{"compound": "LuAl2GaO6", "space_group": "R3, rhombohedral", "method": "HSE", "calculated direct gap Eg,dir [eV]": 6.215}
{"compound": "ordered Sc0.5Al0.5N", "space_group": "P3m1, trigonal", "system": "at 8 GPa", "method": "GW (G0W0@PBEsol)", "calculated direct gap Eg,dir [eV]": 4.643}
{"compound": "ScAl2BN4", "space_group": "P3m1, trigonal", "method": "LDA", "calculated direct gap Eg,dir [eV]": 2.261}
{"compound": "Ta2O5", "space_group": "Pmm2", "system": "+2.4% biaxial strain in the (001) plane", "expt.": "unstrained Ta2O5 (Amm2): band gap 4.0 eV (powder, diffuse reflectance)", "method": "PBE0@PBE", "calculated direct gap Eg,dir [eV]": 4.905}